First-principles data

Task: estimate the r2SCAN result for cubic AgSnSb [#216].
Answer: formation energy 0.1 eV per atom

Q: What does LAK give for rhombohedral CaTl$_{2}$Se$_{2}$O$_{8}$ [#166] (remark: doubtful: it includes the strain energy of another functional's geometry)?
A: The formation energy is -1.4 eV per atom.

Q: What does r2SCAN give for tetragonal Fe$_{3}$Al [#139] (ferromagnetically ordered) (remark: doubtful: it includes the strain energy of another functional's geometry)?
A: The formation energy is -0.1 eV per atom.
When Fe3Al (Fm-3m) is measured, the formation enthalpy is -78 kJ/mol (assessed experimental data).

Q: What does MACE-MPA-0 (machine-learned potential) give for hexagonal HfPdGa [#189] (remark: doubtful: it relaxed to a cell whose proportions differ from the given one's by over 8%)?
A: The formation energy is -0.7 eV per atom.

Q: What does PBEsol give for trigonal GaBP$_{2}$ [#156]?
A: The formation energy is -0.2 eV per atom.

Q: What does r2SCAN+rVV10 give for trigonal ordered WS$_{1.5}$Se$_{0.5}$ [#156] (remark: doubtful: it includes the strain energy of another functional's geometry)?
A: The formation energy is -0.9 eV per atom.

Task: estimate the r2SCAN result for CuPS3 [P42/mnm].
Answer: formation energy -0.3 eV per atom

Q: What does MACE-MPA-0 (machine-learned potential) give for Mg3WN4 [I-42m]?
A: The formation energy is -0.9 eV per atom.

Task: estimate the PBEsol result for monoclinic Pd$_{4}$AgAu$_{2}$ [#15].
Answer: formation energy -0.1 eV per atom

Q: What does LDA give for C4H10F4PbS2 [P21/c]?
A: The formation energy is -0.7 eV per atom.

Task: estimate the LDA result for tetragonal SrCuO$_{2}$ (remark: doubtful: it includes the strain energy of another functional's geometry).
Answer: formation energy -2.0 eV per atom

Task: estimate the HSE06 result for monoclinic HfZr$_{2}$VN$_{4}$ [#5] (remark: doubtful: it includes the strain energy of another functional's geometry).
Answer: formation energy -1.7 eV per atom

Q: What does MACE-MPA-0 (machine-learned potential) give for trigonal Ta$_{3}$Ru$_{3}$Cu$_{4}$ [#156]?
A: The formation energy is 0.2 eV per atom.

Task: estimate the r2SCAN result for CaRu2BPb2 [P4/mmm].
Answer: formation energy -0.1 eV per atom

Task: estimate the MACE-MPA-0 (machine-learned potential) result for tetragonal HfW$_{2}$CrN$_{2}$ [#99].
Answer: formation energy -0.7 eV per atom

Task: estimate the r2SCAN result for tetragonal SrNi$_{3}$O$_{4}$ [#123].
Answer: formation energy -1.5 eV per atom

Q: What does r2SCAN give for tetragonal LiSr$_{4}$TaNb$_{2}$O$_{12}$ [#139]?
A: The formation energy is -3.2 eV per atom.

Q: What does r2SCAN give for MnCdNi2 [I4/mmm]?
A: The formation energy is 0.0 eV per atom.

Q: What does PET-OMat-S (machine-learned potential) give for orthorhombic ZrRu$_{6}$Si$_{5}$ [#65]?
A: The formation energy is -0.6 eV per atom.

Q: What does PET-OMat-S (machine-learned potential) give for orthorhombic AgSbSe [#62]?
A: The formation energy is -0.1 eV per atom.

Task: estimate the MACE-MPA-0 (machine-learned potential) result for EuPtGe3 [I4mm].
Answer: formation energy -0.7 eV per atom

Task: estimate the PBEsol result for tetragonal ScTa$_{2}$In$_{4}$ [#139].
Answer: formation energy 0.0 eV per atom

Task: estimate the MACE-MPA-0 (machine-learned potential) result for rhombohedral In$_{6}$O [#166].
Answer: formation energy -0.2 eV per atom

Task: estimate the HSE06 result for monoclinic RbTlIn$_{2}$Cl$_{4}$ [#10] (remark: doubtful: it includes the strain energy of another functional's geometry).
Answer: formation energy -1.2 eV per atom

Task: estimate the PBEsol result for monoclinic Fe$_{4}$B$_{3}$ [#15].
Answer: formation energy -0.4 eV per atom

Task: estimate the PBEsol result for NaPb2GaO4 [I-42m].
Answer: formation energy -1.4 eV per atom

Q: What does optPBE-vdW give for TiBi2ScO6 [R3]?
A: The formation energy is -2.4 eV per atom.

Task: estimate the SOGGA result for tetragonal CaAuMg$_{3}$ [#107].
Answer: formation energy -0.3 eV per atom

Task: estimate the r2SCAN result for orthorhombic InAl$_{3}$P$_{2}$Sb$_{2}$ [#35].
Answer: formation energy -0.4 eV per atom

Q: What does HSE06 give for tetragonal LaY$_{4}$Cd$_{5}$ [#123] (remark: doubtful: it includes the strain energy of another functional's geometry)?
A: The formation energy is -0.4 eV per atom.

Task: estimate the LDA result for hexagonal BaTaAs$_{2}$ [#194].
Answer: formation energy -0.7 eV per atom

Task: estimate the SevenNet-l3i5 (machine-learned potential) result for trigonal Sc$_{2}$O$_{2}$Se [#164].
Answer: formation energy -2.9 eV per atom